DFT results

Task: estimate the r2SCAN meta-GGA result for substitutional cesium on the rubidium site in H6PtRb2 (#225) (on 1 of 16 sublattice sites).
Answer: unit-cell edge length a 8.532 Å, average distance from the impurity site to the 12 nearest atoms 3.121 Å and relative variation of the volume per atom 1.258 %

Q: What does HISS give for the (11-20) surface of SrPtTeO6 (P312) (5.2 Å film)?
A: The IP is 7.95 eV.

Q: What does DFT (PBEsol) give for a (11-20)-oriented AgCo2Ir surface (#166) (5.3 Å slab)?
A: The surface energy γ is 2.22 J m-2.

Q: What does DFT (PBEsol) give for a neutral titanium monovacancy in GeIrTi (#62) (relative to the pure elements, supercell of 24 atoms)?
A: The formation energy is 2.82 eV.

Q: What does v2-sregTM give for a thin (101)-oriented layer of CuGa2Te4 (slab thickness of about 10 Å, indexed in the ordered cell, Te atoms nearest the surface replaced with S)?
A: The near-Fermi-level density of states (DOS, window half-width ≈ 0.2 eV) is 0.601 states/eV per atom.

Task: estimate the revM06 result for substitutional potassium on the calcium site in CaAl2O4 (monocalcium aluminate) (#11) (on 1 of 4 sublattice sites) (remark: doubtful: the run may have ended in a false, metastable or unconverged electronic or spin state).
Answer: theoretical max. energy gap near EF 6.863 eV, cell spin magnetic moment 0.500 μ_B and largest on-site spin moment 0.216 μ_B

Q: What does HSE03 give for a (100)-oriented alpha-tellurium dioxide surface (#92) (7.3 Å slab)?
A: The theoretical lowest direct bandgap is 4.036 eV.
In the lab, bulk TeO2 (alpha-TeO2 (paratellurite), P41212) shows a smallest direct gap of 3.79 eV (powder, diffuse reflectance spectroscopy).

Q: What does WC give for the (010) surface of Y2PdAuAl4 (Amm2) (10.9 Å film) (remark: doubtful: it includes the strain energy of another functional's geometry)?
A: The surface energy γ is 1.65 J m-2.